Relaxed structures from a DFT study of interstitial Ag in Si2ON2 (Cmc21)

They can include metastable forms and reference structures, such as a clean host or a free molecule. Learned potentials proposed many of the starting structures, and made any amorphous part.

A periodic cell (AgN32O16Si32, charge -3), relaxed in r2SCAN with forces of up to 0.13 eV/Å left:
81
Lattice="8.8846 -5.5009 0 -8.8846 -5.5009 0 0 -5.5009 -9.712" pbc="T T T"
O -0.006 -15.478 -9.603
O -0.005 -9.732 -9.638
O -4.417 -12.604 -9.514
O 4.408 -12.606 -9.513
N -2.527 -14.461 -8.984
N 2.517 -14.462 -8.993
N -6.913 -11.706 -8.967
N -1.859 -11.711 -9.011
N 1.856 -11.709 -9.026
N 6.9 -11.705 -8.962
N -2.527 -8.967 -8.976
N 2.517 -8.967 -8.982
Ag -0.007 -14.109 -7.336
Si -1.139 -11.81 -7.317
Si 1.146 -11.813 -7.346
Si -2.861 -9.128 -7.281
Si 2.845 -9.13 -7.284
Si -6.048 -8.998 -7.288
Si 6.033 -8.997 -7.281
Si -1.606 -6.336 -7.293
Si 1.59 -6.337 -7.297
O -4.467 -9.334 -7.051
O 4.451 -9.339 -7.053
O -0.007 -6.593 -7.085
N 2.449 -12.984 -6.558
N -1.905 -10.316 -6.578
N 1.887 -10.319 -6.582
N -2.488 -7.587 -6.553
N 2.472 -7.589 -6.557
N -2.463 -12.986 -6.548
N -6.901 -10.333 -6.536
N 6.886 -10.333 -6.53
O -0.027 -11.483 -5.448
Si -1.344 -10.319 -4.934
Si 1.317 -10.32 -4.942
Si -2.857 -7.512 -4.874
Si 2.838 -7.516 -4.878
Si -6.026 -7.39 -4.903
Si 6.008 -7.392 -4.895
Si -1.601 -4.698 -4.86
Si 1.587 -4.699 -4.865
O -4.431 -7.168 -4.652
O 4.411 -7.178 -4.65
O -0.006 -4.449 -4.611
O -0.01 -9.485 -4.33
N -2.493 -9.009 -4.161
N 2.471 -9.015 -4.167
N -6.417 -8.926 -4.128
N 6.406 -8.926 -4.119
N -1.978 -6.211 -4.122
N 1.962 -6.213 -4.128
N -2.098 -11.654 -4.034
N 2.064 -11.66 -4.044
Si -2.862 -9.113 -2.51
Si 2.847 -9.116 -2.518
Si -1.59 -6.356 -2.455
Si 1.577 -6.356 -2.461
Si -2.876 -3.588 -2.457
Si 2.862 -3.585 -2.464
Si -7.297 -6.34 -2.446
Si 7.276 -6.339 -2.441
O -0.011 -12.132 -2.239
O -4.449 -9.392 -2.23
O 4.433 -9.396 -2.234
O -0.006 -6.633 -2.223
N -2.004 -10.351 -1.67
N 1.987 -10.353 -1.677
N -6.413 -7.603 -1.667
N -2.484 -7.613 -1.704
N 2.474 -7.613 -1.712
N 6.398 -7.605 -1.662
N -1.984 -4.848 -1.705
N 1.969 -4.846 -1.715
Si -2.822 -7.423 -0.016
Si 2.816 -7.426 -0.027
Si -7.283 -4.705 -0.03
Si -1.568 -4.695 -0.027
Si 1.557 -4.69 -0.037
Si 7.27 -4.703 -0.024
Si -2.902 -1.959 -0.004
Si 2.893 -1.958 -0.008

A periodic cell (AgN32O16Si32, charge -2, atomic moments summing to 0.5 μB), relaxed in r2SCAN with forces of up to 0.21 eV/Å left:
81
Lattice="8.8846 -5.5009 0 -8.8846 -5.5009 0 0 -5.5009 -9.712" pbc="T T T"
Si 2.819 -12.895 -9.704
O -0.009 -15.459 -9.596
O -0.012 -9.769 -9.58
O -4.43 -12.619 -9.51
O 4.419 -12.613 -9.503
N -2.521 -14.462 -8.985
N 2.493 -14.444 -8.979
N -6.916 -11.69 -8.967
N -1.908 -11.702 -8.976
N 1.894 -11.682 -8.962
N 6.908 -11.703 -8.972
N -2.525 -8.958 -8.981
N 2.492 -8.943 -8.971
Ag -0.014 -14.127 -7.475
Si -2.866 -9.122 -7.297
Si 2.834 -9.121 -7.289
Si -6.036 -9.012 -7.288
Si 5.999 -9.029 -7.294
Si -1.599 -6.344 -7.304
Si 1.584 -6.336 -7.3
Si -1.198 -11.872 -7.242
Si 1.146 -11.853 -7.23
O -0.007 -6.624 -7.083
O -4.465 -9.36 -7.047
O 4.429 -9.387 -7.049
N -2.488 -13.034 -6.553
N -1.915 -10.317 -6.583
N 1.878 -10.308 -6.551
N -2.503 -7.582 -6.558
N 2.438 -13.018 -6.542
N -6.943 -10.314 -6.545
N 6.918 -10.323 -6.55
N 2.489 -7.574 -6.547
O -0.082 -11.801 -5.828
Si -1.435 -10.264 -4.937
Si 1.51 -10.193 -4.886
Si -2.864 -7.488 -4.881
Si -6.035 -7.403 -4.893
Si 2.869 -7.45 -4.876
Si 6.023 -7.41 -4.894
Si -1.6 -4.696 -4.867
Si 1.572 -4.681 -4.863
O -4.441 -7.167 -4.638
O 4.438 -7.13 -4.632
O -0.014 -4.415 -4.619
O 0.02 -9.684 -4.427
N -2.464 -8.986 -4.152
N -2.015 -11.671 -4.078
N 2.011 -11.652 -4.08
N -6.429 -8.918 -4.115
N 2.504 -8.948 -4.126
N 6.396 -8.935 -4.12
N -1.975 -6.206 -4.125
N 1.964 -6.188 -4.118
Si -2.865 -9.1 -2.494
Si 2.872 -9.078 -2.461
Si -1.586 -6.348 -2.451
Si 7.293 -6.336 -2.451
Si 2.855 -3.578 -2.45
Si -7.301 -6.326 -2.448
Si 1.577 -6.333 -2.445
Si -2.861 -3.587 -2.448
O -0.002 -12.127 -2.227
O -4.451 -9.389 -2.245
O 4.447 -9.391 -2.21
O -0.003 -6.646 -2.234
N -1.996 -10.347 -1.688
N 1.984 -10.332 -1.686
N -6.408 -7.581 -1.677
N -2.487 -7.602 -1.7
N 2.481 -7.581 -1.687
N 6.403 -7.592 -1.677
N -1.966 -4.843 -1.697
N 1.956 -4.829 -1.69
Si -2.834 -7.414 -0.007
Si -7.283 -4.694 -0.033
Si -1.576 -4.707 -0.006
Si 1.555 -4.695 -0.002
Si 7.265 -4.705 -0.037
Si -2.895 -1.954 -0.014
Si 2.881 -1.946 -0.011

A periodic cell (AgN64O32Si64, charge -3), relaxed in r2SCAN with forces of up to 0.15 eV/Å left:
161
Lattice="-8.8846 0 9.712 8.8846 0 9.712 -8.8846 11.0019 0" pbc="T T T"
N -6.386 7.576 0.769
Si -2.816 2.03 2.448
Ag 0.001 2.416 2.392
Si -5.996 7.429 2.436
Si -7.295 10.187 2.429
O -4.432 7.107 2.672
O -8.885 9.896 2.66
N -1.991 0.679 3.206
N 1.992 0.678 3.204
N -2.455 3.541 3.193
N -6.935 6.192 3.191
N -6.392 8.935 3.191
Si -2.856 3.639 4.848
Si -1.321 6.209 4.807
Si -1.589 0.835 4.873
Si 1.59 0.835 4.871
Si -6.021 3.572 4.859
Si -7.308 6.332 4.864
Si -2.841 9.012 4.854
Si -11.782 9.083 4.862
Si -5.989 9.083 4.859
O 0.001 1.073 5.135
O -4.459 3.866 5.104
O -8.884 6.661 5.101
O -4.42 9.4 5.09
N -6.4 2.061 5.61
N -2.475 2.098 5.619
N 2.477 2.098 5.614
N -6.948 4.817 5.609
N -2.497 7.516 5.572
N -6.38 7.574 5.611
N -10.861 10.324 5.624
N -6.91 10.323 5.622
N -2.084 4.881 5.711
Si -2.842 7.402 7.227
Si -5.999 1.926 7.278
Si -2.851 1.946 7.284
Si 2.851 1.948 7.281
Si -7.307 4.678 7.29
Si -1.589 4.693 7.303
Si 1.584 4.692 7.3
Si -11.774 7.422 7.287
Si -5.995 7.423 7.284
Si -10.464 10.176 7.288
Si -7.305 10.176 7.287
Si -1.58 10.161 7.268
O -4.424 1.61 7.513
O 4.425 1.611 7.514
O -8.884 4.359 7.518
O -0.002 4.372 7.526
O -4.427 7.113 7.53
O -8.885 9.854 7.514
N -6.894 0.662 8.021
N -1.939 0.688 8.042
N 1.939 0.689 8.04
N -6.383 3.429 8.031
N -10.847 6.185 8.029
N -6.922 6.186 8.024
N -11.383 8.933 8.041
N -6.386 8.934 8.04
N -2.485 8.917 8.032
N -2.487 3.431 8.075
N 2.488 3.434 8.072
N -1.95 6.191 8.08
N 1.949 6.189 8.076
Si -7.282 0.818 9.686
Si -1.577 0.837 9.718
Si 1.579 0.838 9.716
Si 7.283 0.819 9.689
Si -11.704 3.612 9.736
Si -6.058 3.608 9.727
Si -2.894 3.586 9.729
Si 2.899 3.587 9.726
Si -10.439 6.328 9.713
Si -7.328 6.33 9.706
Si -1.576 6.334 9.732
Si 1.577 6.333 9.729
Si -14.899 9.068 9.695
Si -11.752 9.065 9.719
Si -6.016 9.065 9.718
Si -2.87 9.069 9.698
O -8.884 1.067 9.802
O -8.883 6.793 9.815
O -13.328 9.405 9.94
O -4.441 9.406 9.941
O 0.001 1.162 9.964
O -4.465 3.924 9.96
O 4.47 3.925 9.962
O 0.001 6.64 10.004
N -6.357 2.057 10.441
N 6.362 2.059 10.446
N -10.73 4.815 10.443
N -7.029 4.815 10.431
N -2.514 2.07 10.478
N 2.518 2.07 10.475
N -1.958 4.822 10.488
N 1.959 4.821 10.485
N -11.394 7.561 10.462
N -6.373 7.56 10.46
N -2.498 7.577 10.485
N -15.809 10.318 10.467
N -10.831 10.325 10.461
N -6.938 10.324 10.459
N -1.961 10.319 10.47
Si -2.899 1.935 12.15
Si 2.901 1.934 12.147
Si -10.013 4.724 12.136
Si -7.736 4.716 12.11
Si -10.471 10.173 12.14
Si -7.299 10.172 12.138
Si -1.59 10.188 12.144
Si -6.067 2.027 12.156
Si -1.577 4.683 12.154
Si 1.577 4.682 12.151
Si -11.716 7.386 12.158
Si -6.055 7.383 12.158
Si -2.89 7.429 12.15
O -4.478 1.677 12.395
O 4.479 1.679 12.395
O 0 4.369 12.391
O -4.454 7.105 12.385
O -8.885 9.898 12.372
N -1.974 0.685 12.89
N 1.975 0.684 12.888
N -2.483 3.433 12.904
N 2.483 3.433 12.901
N -6.423 3.541 12.897
N -10.759 6.214 12.875
N -7.013 6.207 12.872
N -1.95 6.192 12.905
N -11.39 8.94 12.878
N -6.381 8.937 12.876
N -2.493 8.935 12.905
O -8.902 5.036 14.003
Si -7.574 6.206 14.513
Si -1.58 0.812 14.561
Si 1.58 0.81 14.558
Si -6.03 3.639 14.556
Si -2.865 3.574 14.574
Si -1.577 6.333 14.578
Si -6.046 9.009 14.564
O 0 1.14 14.779
O -4.428 3.87 14.817
O -4.466 9.397 14.802
O -8.887 7.052 15.129
N -2.485 2.063 15.325
N -1.937 4.819 15.325
N -6.391 7.512 15.28
N -2.504 7.574 15.326
N -10.828 10.307 15.309
N -6.943 10.304 15.306
N -6.816 4.875 15.415
Si -6.044 7.401 16.935
Si -2.885 1.928 16.994
Si -1.578 4.678 17.006
Si -7.306 10.159 16.978
O -4.459 7.112 17.24
O -8.885 9.889 17.239
N -1.991 0.663 17.736
N -2.499 3.429 17.748
N -6.399 8.916 17.741

A periodic cell (AgN32O16Si32, charge -3), relaxed in HSE06 with forces of up to 0.20 eV/Å left:
81
Lattice="8.8846 -5.5009 0 -8.8846 -5.5009 0 0 -5.5009 -9.712" pbc="T T T"
O -0.006 -15.486 -9.602
O -0.005 -9.738 -9.642
O -4.416 -12.613 -9.519
O 4.406 -12.616 -9.518
N -2.521 -14.458 -8.98
N 2.51 -14.46 -8.989
N -6.907 -11.706 -8.965
N -1.858 -11.713 -9.009
N 1.855 -11.712 -9.025
N 6.894 -11.704 -8.961
N -2.525 -8.965 -8.973
N 2.515 -8.965 -8.978
Ag -0.007 -14.127 -7.336
Si -1.14 -11.801 -7.318
Si 1.147 -11.804 -7.348
Si -2.861 -9.13 -7.279
Si 2.846 -9.132 -7.281
Si -6.049 -8.994 -7.285
Si 6.034 -8.993 -7.278
Si -1.605 -6.336 -7.293
Si 1.59 -6.338 -7.297
O -4.469 -9.331 -7.058
O 4.453 -9.335 -7.059
O -0.007 -6.588 -7.091
N 2.444 -12.984 -6.555
N -1.908 -10.315 -6.571
N 1.89 -10.319 -6.575
N -2.486 -7.589 -6.553
N 2.47 -7.591 -6.557
N -2.457 -12.986 -6.544
N -6.902 -10.332 -6.537
N 6.887 -10.331 -6.531
O -0.027 -11.478 -5.459
Si -1.333 -10.317 -4.935
Si 1.305 -10.32 -4.943
Si -2.856 -7.513 -4.873
Si 2.837 -7.517 -4.877
Si -6.025 -7.391 -4.901
Si 6.008 -7.393 -4.894
Si -1.601 -4.698 -4.859
Si 1.587 -4.699 -4.865
O -4.43 -7.171 -4.656
O 4.411 -7.181 -4.654
O -0.006 -4.452 -4.618
O -0.01 -9.479 -4.335
N -2.486 -9.009 -4.16
N 2.465 -9.014 -4.167
N -6.418 -8.926 -4.126
N 6.407 -8.926 -4.117
N -1.981 -6.209 -4.12
N 1.965 -6.212 -4.125
N 2.066 -11.655 -4.047
N -2.1 -11.648 -4.037
Si -2.861 -9.114 -2.511
Si 2.846 -9.117 -2.519
Si -1.591 -6.354 -2.453
Si 1.577 -6.354 -2.459
Si -2.877 -3.589 -2.456
Si 2.863 -3.586 -2.463
Si -7.299 -6.341 -2.449
Si 7.277 -6.339 -2.444
O -0.011 -12.127 -2.243
O -4.449 -9.386 -2.232
O 4.432 -9.391 -2.236
O -0.006 -6.625 -2.226
N -2.005 -10.354 -1.669
N 1.988 -10.355 -1.676
N -6.417 -7.605 -1.667
N -2.479 -7.615 -1.703
N 2.469 -7.616 -1.712
N 6.402 -7.607 -1.662
N -1.987 -4.849 -1.699
N 1.972 -4.847 -1.709
Si -2.82 -7.424 -0.016
Si 2.814 -7.428 -0.027
Si -7.283 -4.707 -0.03
Si -1.566 -4.696 -0.021
Si 1.557 -4.692 -0.032
Si 7.269 -4.705 -0.024
Si -2.903 -1.961 -0.005
Si 2.893 -1.96 -0.009

A periodic cell (AgN32O16Si32, charge -3), relaxed in DD-RSH-CAM with forces of up to 0.11 eV/Å left:
81
Lattice="8.8846 -5.5009 0 -8.8846 -5.5009 0 0 -5.5009 -9.712" pbc="T T T"
O -0.004 -9.801 -9.691
O -0.007 -15.538 -9.611
O -4.417 -12.675 -9.55
O 4.407 -12.679 -9.55
N -2.493 -14.454 -8.968
N 2.482 -14.457 -8.977
N -6.879 -11.699 -8.954
N -1.887 -11.706 -8.996
N 1.885 -11.705 -9.013
N 6.864 -11.698 -8.95
N -2.485 -8.955 -8.96
N 2.477 -8.956 -8.965
Si 1.15 -11.798 -7.352
Ag -0.008 -14.149 -7.348
Si -1.14 -11.793 -7.32
Si -2.849 -9.121 -7.275
Si 2.834 -9.124 -7.277
Si -6.038 -8.992 -7.283
Si 6.023 -8.99 -7.275
Si -1.608 -6.326 -7.29
Si 1.592 -6.328 -7.295
O -4.457 -9.285 -7.093
O 4.441 -9.287 -7.093
O -0.008 -6.525 -7.127
N -1.926 -10.323 -6.559
N 1.909 -10.328 -6.563
N -2.438 -13 -6.532
N 2.425 -12.998 -6.542
N -6.876 -10.333 -6.529
N 6.861 -10.332 -6.523
N -2.456 -7.592 -6.539
N 2.438 -7.595 -6.543
O -0.029 -11.453 -5.471
Si -1.331 -10.33 -4.933
Si 1.302 -10.333 -4.941
Si -2.86 -7.518 -4.868
Si 2.841 -7.523 -4.872
Si -6.032 -7.402 -4.897
Si 6.015 -7.404 -4.89
Si -1.604 -4.707 -4.858
Si 1.59 -4.708 -4.864
O -4.437 -7.221 -4.684
O 4.418 -7.23 -4.683
O -0.006 -4.51 -4.665
O -0.01 -9.513 -4.344
N 2.451 -9.006 -4.151
N -2.472 -9 -4.144
N -6.448 -8.925 -4.113
N 6.437 -8.924 -4.104
N -2.013 -6.203 -4.107
N 1.997 -6.205 -4.113
N -2.103 -11.654 -4.033
N 2.067 -11.661 -4.044
Si -2.859 -9.102 -2.504
Si 2.843 -9.106 -2.511
Si -1.594 -6.34 -2.45
Si 1.58 -6.341 -2.456
Si -2.876 -3.578 -2.452
Si 2.862 -3.575 -2.459
Si -7.301 -6.331 -2.447
Si 7.278 -6.329 -2.442
O -0.011 -12.069 -2.257
O -4.448 -9.319 -2.257
O 4.432 -9.324 -2.26
O -0.006 -6.552 -2.263
N -2.03 -10.357 -1.658
N 2.012 -10.359 -1.666
N -6.446 -7.605 -1.658
N -2.442 -7.618 -1.689
N 2.432 -7.619 -1.698
N 6.431 -7.607 -1.653
N -2.024 -4.853 -1.686
N 2.01 -4.851 -1.696
Si -2.818 -7.433 -0.013
Si 2.812 -7.438 -0.024
Si -7.284 -4.714 -0.026
Si -1.569 -4.703 -0.021
Si 1.56 -4.699 -0.031
Si 7.269 -4.711 -0.02
Si -2.898 -1.968 -0.004
Si 2.889 -1.967 -0.008

A periodic cell (AgN32O16Si32, charge -2, atomic moments summing to 0.5 μB), relaxed in r2SCAN with forces of up to 0.12 eV/Å left:
81
Lattice="8.8846 -5.5009 0 -8.8846 -5.5009 0 0 -5.5009 -9.712" pbc="T T T"
Si -2.84 -12.902 -9.704
Si 2.825 -12.901 -9.704
Si -1.575 -10.206 -9.709
Si 1.56 -10.207 -9.709
O -0.007 -15.532 -9.616
O -0.007 -9.787 -9.581
O -4.436 -12.635 -9.499
O 4.422 -12.635 -9.498
N -2.506 -14.458 -8.98
N 2.491 -14.458 -8.981
N -6.91 -11.709 -8.96
N -1.946 -11.677 -8.954
N 1.931 -11.676 -8.953
N 6.895 -11.709 -8.961
N -2.505 -8.953 -8.964
N 2.49 -8.953 -8.964
Ag -0.007 -13.834 -8.048
Si -2.861 -9.126 -7.284
Si 2.846 -9.126 -7.285
Si -6.033 -9.032 -7.279
Si 6.018 -9.032 -7.279
Si -1.599 -6.339 -7.291
Si 1.584 -6.34 -7.29
Si -1.196 -11.865 -7.208
Si 1.18 -11.864 -7.208
O -4.457 -9.389 -7.057
O 4.442 -9.389 -7.057
O -0.008 -6.629 -7.078
N -2.487 -13.035 -6.543
N 2.472 -13.035 -6.543
N -6.927 -10.33 -6.538
N -1.911 -10.31 -6.539
N 1.896 -10.311 -6.539
N 6.912 -10.33 -6.538
N -2.507 -7.582 -6.543
N 2.491 -7.583 -6.542
O -0.009 -11.892 -5.885
Si -1.515 -10.205 -4.883
Si 1.5 -10.204 -4.883
Si -2.877 -7.453 -4.871
Si 2.862 -7.452 -4.87
Si -6.033 -7.407 -4.893
Si 6.018 -7.407 -4.893
Si -1.588 -4.68 -4.868
Si 1.573 -4.68 -4.868
O -4.446 -7.126 -4.617
O 4.431 -7.126 -4.617
O -0.007 -4.392 -4.627
O -0.007 -9.725 -4.445
N -2.02 -11.66 -4.076
N 2.004 -11.66 -4.075
N -2.502 -8.955 -4.123
N 2.487 -8.954 -4.124
N -6.411 -8.926 -4.113
N 6.396 -8.927 -4.112
N -1.964 -6.193 -4.116
N 1.949 -6.193 -4.115
Si -2.884 -9.084 -2.462
Si 2.869 -9.083 -2.462
Si -7.306 -6.338 -2.448
Si -1.587 -6.337 -2.441
Si 1.572 -6.337 -2.44
Si 7.29 -6.338 -2.448
Si -2.863 -3.585 -2.445
Si 2.848 -3.585 -2.446
O -0.008 -12.133 -2.209
O -4.46 -9.394 -2.206
O 4.445 -9.394 -2.205
O -0.007 -6.652 -2.216
N -2.002 -10.344 -1.689
N 1.987 -10.344 -1.689
N -6.411 -7.589 -1.671
N -2.493 -7.589 -1.685
N 2.478 -7.588 -1.684
N 6.396 -7.589 -1.672
N -1.964 -4.834 -1.688
N 1.949 -4.833 -1.689
Si -7.261 -4.728 -0.036
Si 7.247 -4.727 -0.036
Si -2.893 -1.964 -0.005
Si 2.878 -1.964 -0.005
